Calculated properties

Within HSE06@PBE, In2GaAlN4 (indium gallium aluminum nitride) [Cm] is found to have a calculated smallest direct gap of 1.716 eV.

silica (SiO2) [P6222] (shear strain of +2.25% between the [1-100] and [11-20] directions) was studied in HSE06@PBE, where its calculated smallest direct gap equals 7.674 eV. In experiments on unstrained SiO2 (P42/mnm), the optical gap is 8.75 eV (single crystal, 290 K, optical absorption threshold).

Within r2SCAN+D3(BJ), Cd2SnZnO4 (cadmium tin zinc oxide) [Amm2] (pressure: 8 GPa) is found to have a calculated smallest direct gap of 1.956 eV.

Within DFT-LDA, K3TaO8 (potassium tantalum oxide) [I-42m] is found to have a calculated smallest direct gap of 3.227 eV.

Na3PO4 [I-42m] was studied in HSE06 hybrid DFT, where its calculated smallest direct gap equals 5.672 eV.

Bi2 Ge1 Te4 [R-3m] (biaxially strained by -3% in the (0001) plane) was studied in DFT (PBE), where its calculated smallest direct gap equals 0.731 eV. Measurements on unstrained Bi2 Ge1 Te4 (R-3m) find a band gap of 0.2 eV (0 K).

Within HSE03, an isolated sheet of S1 Se1 W1 is found to have a calculated smallest direct gap of 2.198 eV.

Cd4 S3 Se3 Zn2 [P3m1] was studied in DFT (PBEsol), where its calculated smallest direct gap equals 0.688 eV.

Within WC, Na2Zn2O3 [P21/c] is found to have a calculated smallest direct gap of 1.093 eV.

NaZnF3 [Pnma] (+3% biaxial strain in the (001) plane, other dimensions held) was studied in HSE06@PBE, where its calculated smallest direct gap equals 6.169 eV.

ordered Ge0.25Si0.75O2 [C2/m] was studied in GW (G₀W₀@PBEsol), where its calculated smallest direct gap equals 6.611 eV.

GeSi4C5 [Cm] (at 12 GPa) was studied in r2SCAN meta-GGA, where its calculated smallest direct gap equals 2.336 eV.

ordered Sn0.2Si0.8 [Cm] was studied in HSE06@PBE, where its calculated smallest direct gap equals 1.047 eV.

Within GW (G₀W₀@PBE), In2AlGaP3As [Pmm2] is found to have a calculated smallest direct gap of 1.442 eV.

Within GW (G₀W₀@PBE), Na2LiF3 (sodium lithium fluoride) [P-3m1] (biaxially strained by -2% in the (0001) plane) is found to have a calculated smallest direct gap of 10.99 eV.

ordered Al0.5In1.5O3 [R3] was studied in PBE0@PBE, where its calculated smallest direct gap equals 3.839 eV.

Within DFT-LDA, YScInN3 (yttrium scandium indium nitride) [P3m1] is found to have a calculated smallest direct gap of 1.948 eV.

Within HSE06@PBE, ordered Ga0.5Al0.5As [Cm] (biaxially strained by -0.8% in the (100) plane) is found to have a calculated smallest direct gap of 1.718 eV.

Li2CuCl3 (lithium copper chloride) [P-3m1] was studied in optB88-vdW, where its calculated smallest direct gap equals 2.654 eV.

Within rSCAN, Ca2PbP2 (calcium lead phosphide) [P-4m2] is found to have a calculated smallest direct gap of 0.818 eV.

Ba2ZrTiO6 (barium zirconium titanium oxide) [Pmm2] was studied in WC, where its calculated smallest direct gap equals 2.679 eV.

Within HSEsol, an isolated sheet of ordered PbTe0.75Se0.25 is found to have a calculated smallest direct gap of 1.652 eV.

Within r2SCAN meta-GGA, Sc2GaYN4 (scandium gallium yttrium nitride) [Imm2] is found to have a calculated smallest direct gap of 0.773 eV.

SrTiO3 [P4mm] was studied in HSE06+D3(BJ), where its calculated smallest direct gap equals 3.805 eV. In experiments on SrTiO3 (perovskite, Pm-3m), the smallest direct gap is 3.75 eV (ellipsometry).